Simulation summary

Formula & Symmetry & Case & Functional & Remark & Result & lab value \\
\hline
In2Si2O7 & C2/m & +0.8% uniaxial strain along [001] & HSE06 & - & computed band gap Eg 4.7 eV & - \\
Li₃AsSSe₃ & Cc, monoclinic & - & r2SCAN & - & atomic volume 19 Å³ per atom & - \\
TaCr₃Cu₂S₈ & R3̄m, rhombohedral & - & LDA & not the ground state & magnetic moment 0.6 μB per atom & - \\
Cr2O3 & Immm & spins parallel & HSE06 & - & largest atomic spin magnetic moment 2.442 Bohr magnetons & Cr2O3 (R-3c): ordered moment = 2.8 μB (for Cr, 4.2 K) \\
TiPt2Al & P4/mmm & - & r2SCAN & - & density 13.07 g/cc; average nearest-neighbour interatomic distance 2.664 Å; lattice parameter a 2.863 Å; cell parameter along the c axis 7.206 Å; mean distance d_avg of the 13 nearest atoms from the Pt site 2.805 Å & - \\
HfNb3C3Si & R3m & - & MACE-MPA-0 (machine-learned potential) & - & E_f -0.6 eV per atom & - \\
TiW₂ & Cmcm, orthorhombic & - & PET-MAD-S 1.6 (machine-learned potential) & - & atomic volume 16 Å³ per atom & - \\
AuBa₂LiAs₂ & P6̄m2, hexagonal & - & PET-OMAD-S (machine-learned potential) & - & polycrystalline shear modulus in the Voigt-Reuss-Hill approximation 29.04 GPa; Young's modulus E in the Hill approximation 72.02 GPa; elastic tensor component C11 97.29 GPa; elastic tensor component C12 28.50 GPa; elastic tensor component C13 27.52 GPa; elastic tensor component C33 62.67 GPa & - \\
AgAuTi & I4mm, tetragonal & - & HSE06 & without LO-TO splitting & maximum zone-center phonon frequency (no LO-TO splitting) 223 1/cm & - \\
InSbO₂ & R3̄m, rhombohedral & - & MS0 & - & density of states within about 0.2 eV of the Fermi energy 0.150 states/eV per atom; mean Fermi velocity ⟨vF⟩ 12.71 10⁵ m/s & - \\
Cu₈AgNiPt₂ & P2/m, monoclinic & - & MACE-MPA-0 (machine-learned potential) & - & atomic volume 13 Å³ per atom & - \\
AgPd₅P & P4/mmm, tetragonal & - & r2SCAN & - & atomic volume 15 Å³ per atom & - \\
Sn₂InPd₃ & P6̄m2, hexagonal & - & SOGGA11 & without LO-TO splitting & maximum zone-center phonon frequency (no LO-TO splitting) 216 1/cm & - \\
FeB-type MnB & Pnma & spins 90° spiral & PBEsol & - & lattice parameter a 5.522 Å; b-axis length 2.863 Å; cell parameter along the c axis 4.040 Å; density 6.837 g/cc; average nearest-neighbour interatomic distance 1.944 Å & MnB (FeB type, Pnma): density = 6.45 g/cm³ (directly measured, not X-ray, direct density measurement); MnB (Pnma): a = 5.539, b = 2.962, c = 4.127 Å (single crystal, 295 K, single-crystal X-ray diffraction, on the paper's own axes) \\
Na2ZnSiSe4 & I-4 & - & AM05 & doubtful: it includes the strain energy of another functional's geometry & E_f -0.8 eV per atom & - \\
Pb3O4 & P42/mbc & -3.6% uniaxial strain along [110] & optB88-vdW & - & electron band mass 0.34 m_0 & - \\